Al1 Ni1 Ti1 (P63/mmc, No. 194)
functional: HISS
remark: without LO-TO splitting
highest zone-center phonon: 361 cm⁻¹

Br1 I2 La1 (P21/m, No. 11)
functional: PBEsol
transverse speed of sound in a polycrystal: 1.602 km/s
elastic Debye temperature: 162.3 K

Se2 Sn1 Sr1 (R-3m, No. 166)
functional: BEEF-vdW
lowest optical phonon at the zone centre (negative if imaginary): 30.67 cm⁻¹

AuNbF6 (Fm-3m)
functional: LDA
remark: doubtful: the cell is unstable against strain in DFT
elastic constant C11: 51.99 GPa
elastic constant C12: 38.86 GPa
elastic constant C44: -4.10 GPa

Ag1 In1 Mg1 Ni1 (F-43m, No. 216)
functional: SCAN
density of states within about 0.2 eV of the Fermi level: 0.373 states/eV per atom
mean Fermi velocity: 8.974 10⁵ m/s

RbCd5 (P6/mmm), on the lattice of RbAu5
functional: PBEsol
resistivity times mean free path, ρλ (along c): 9.525 10⁻¹⁶ Ω m²

As2 Br1 Cl1 Sr4 (P2/m, No. 10)
functional: HSE06
calculated band gap: 2.1 eV

Ga1 O8 V3 (Cm, No. 8)
functional: r2SCAN+D3(BJ)
largest spin moment on one atom: 0.769 μB

Cu1 O6 V2 (P-1, No. 2), uniaxially strained by -1% along [001]
functional: r2SCAN
volume: 12 Å³ per atom

Sn2Te2SeS (Pm)
functional: PET-OMat-S (machine-learned potential)
remark: without LO-TO splitting
highest zone-center phonon: 259 cm⁻¹

CsRb2Br3 (P-3m1)
functional: DD-r2SCANH
calculated smallest direct gap: 7.306 eV

Au1 Ba2 (C2/m, No. 12)
functional: PET-MAD-S 1.6 (machine-learned potential)
volume: 42 Å³ per atom

gamma-TaNO, ε = -4.5% along [001], all other strain components zero
functional: PBEsol
calculated smallest direct gap: 2.365 eV
measured: unstrained TaNO (C2/m): smallest direct gap 2.59 eV (powder, optical)

Rh1 Ru1 Sn1 Zn1 (F-43m, No. 216)
functional: MACE-MPA-0 (machine-learned potential)
lowest optical phonon at the zone centre (negative if imaginary): 159.7 cm⁻¹

Ga1 Nb1 Ni4 (C2/m, No. 12)
functional: SevenNet-0 (machine-learned potential)
formation energy: -0.3 eV per atom

Co2 Cu1 Nb3 (P-3m1, No. 164), ε = +2% along [11-20], all other strain components zero
functional: HISS
calculated band gap: 0.0 eV

Au1 Ba1 In3 (I4mm, No. 107)
functional: optB86b-vdW
formation energy: -0.5 eV per atom

Sb2 Se5 Sn1 (P1, No. 1)
functional: PET-OMAD-S+D3(BJ) (machine-learned potential)
formation energy: -0.1 eV per atom

C3 Ca2 Cd1 N6 (C2/m, No. 12)
functional: PBEsol
remark: doubtful: it relaxed to a cell whose proportions differ from the given one's by over 8%
shear modulus (Hill average): 20.23 GPa
Young's modulus (Hill average): 56.03 GPa
highest zone-centre vibration of the computed cell: 2070 cm⁻¹
energy of mixing from CdCN2 and CaCN2 in the R-3m structure: 0.821 meV/atom
Poisson's ratio (Hill average): 0.385
longitudinal speed of sound in a polycrystal: 5.881 km/s

I4 K3 Rb1 (Cmmm, No. 65)
functional: PET-MAD-S 1.6+D3(BJ) (machine-learned potential)
formation energy: -1.9 eV per atom

wolframite-type GaTaO4 (P2/c, No. 13)
functional: HSE06
lowest optical phonon at the zone centre (negative if imaginary): 117.2 cm⁻¹

La2BCl (R-3m)
functional: AM05
volume: 25 Å³ per atom

Na2YAgI5Br (P1)
functional: HSE06
elastic Debye temperature: 103.4 K

Cl4 Cs1 Ge1 Rb1 (I4mm, No. 107), uniaxially strained by +2% along [110]
functional: TPSSh
energy relative to the unstrained cell: 0.256 meV/atom
uniaxial stress, positive in tension: 0.401 GPa